Computed values

[B3LYP] TiSiO4 (F-43m): calculated band gap = 6.08 eV
[HSE06@PBE] InHF2 (P4/mmm), -2.4% biaxial strain in the (001) plane, other dimensions held: calculated band gap = 2.54 eV
[r2SCAN] α-molybdenum diboride, -1% (0001) biaxial strain: calculated band gap = 0.00 eV [measured: unstrained MoB2 (hexagonal, P6/mmm): band gap = 0 eV (metallic, no gap)]
[PBEsol] lanthanum lutetium oxide (P2_1/m, #11): calculated band gap = 3.81 eV [measured: LaLuO3 (perovskite, Pnma): optical gap = 5.6 eV]
[HSE06@PBE] ordered Hg0.125Zn0.875Te (Pm, #6): calculated band gap = 1.63 eV
[LDA] Sn2PdLi (Fm-3m, #225), in the unit cell of LiPdGa2: calculated band gap = 0.00 eV
[HSE06@PBE] B4 zinc oxide, uniaxially strained by +2% along [11-20]: calculated band gap = 2.41 eV [measured: unstrained ZnO (wurtzite, P63mc): band gap = 3.2 eV]
[HSE06] ordered Cs0.5Rb0.5SnBr3 (P4/mmm, #123): calculated band gap = 1.20 eV
[HSE06@PBE] NaMgF3 (Pm-3m): calculated band gap = 8.29 eV
[rev-vdW-DF2] ordered Ge0.75Si0.25 (P3m1, #156), +1.5% biaxial strain in (0001), no Poisson relaxation: calculated band gap = 0.00 eV
[PBEsol] AlIn5N6 (Cm, #8), uniaxially strained by +2.25% along [100], zero transverse strain (remark: doubtful: the gap is so narrow that the bands may be crossed or inverted): calculated band gap = 0.03 eV
[PBEsol] AgCuPdSn (R3m), at 9 GPa: calculated band gap = 0.00 eV
[mBJ] 24R-zinc sulfide (R3m, #160), uniaxially strained by +2% along [0001]: calculated band gap = 3.71 eV [measured: unstrained ZnS (sphalerite, F-43m): band gap = 3.54 eV (298 K)]
[PBEsol] ordered Sc2Se1.5Te1.5 (C2, #5), applied [010]–[001] shear of +3.6%: calculated band gap = 0.63 eV
[r²SCAN+rVV10] VOS (Pmn21): calculated band gap = 0.00 eV
[PBEsol] NiCoRuSi6 (P3m1, #156), +1.5% biaxial strain in (0001), no Poisson relaxation: calculated band gap = 0.00 eV
[MS2] Zr2NCl (P-6m2, #187), +1.2% (0001) biaxial strain: calculated band gap = 0.00 eV
[PBE] HfGe3O8 (Immm, #71): calculated band gap = 1.35 eV
[GFN1-xTB (tight binding)] ordered MoS1.5Se0.5 (P2_1/m, #11), -2.4% (001) biaxial strain (remark: doubtful: it relaxed to a cell whose proportions differ from the given one's by over 8%): calculated band gap = 1.29 eV [measured: MoS1.5Se0.5 (alloy, P63/mmc): optical gap = 1.79 eV (1 layer, photoluminescence)]
[PBEsol] AuYSb2 (P4/nmm, #129): calculated band gap = 0.00 eV
[GW (G0W0@PBE)] B2NP (P3m1, #156), +2% biaxial strain in (11-20), no Poisson relaxation: calculated band gap = 1.30 eV
[r²SCAN+rVV10] Al5NP2As2 (R3m, #160): calculated band gap = 0.39 eV
[r2SCAN] Sn3SeTe2 (P-3m1, #164), in the unit cell of Ge3SeTe2: calculated band gap = 0.00 eV
[rSCAN] palladium(II) bromide, two-dimensional crystal, in the unit cell of NiBr2: calculated band gap = 0.00 eV
[PBE] ordered RbCl0.8I0.2 (P4/mmm, #123), pressurized to 1 GPa: calculated band gap = 4.10 eV
[PBEsol] B20 cobalt monosilicide (P2_13, #198), uniaxially strained by -3% along [001], zero transverse strain: calculated band gap = 0.00 eV
[LAK] InSi2VO8 (I-4m2, #119): calculated band gap = 1.44 eV
[r²SCAN+SOC] ZnHg2Te3 (C2, #5), uniaxially strained by +0.5% along [100]: calculated band gap = 0.78 eV
[AM05] GaAl2BN4 (Pm): calculated band gap = 3.49 eV
[r²SCAN+D4] antimony trisulfide (C2/m, #12): calculated band gap = 1.06 eV [measured: Sb2S3 (Pnma): band gap = 1.7 eV (0 K)]
[HSE06@PBE] beta-silicon carbide, uniaxially strained by +2% along [110]: calculated band gap = 2.07 eV [measured: unstrained SiC (3C, F-43m): band gap = 2.3 eV (indirect)]
[PBE] Sc5InN6 (Cm, #8): calculated band gap = 1.13 eV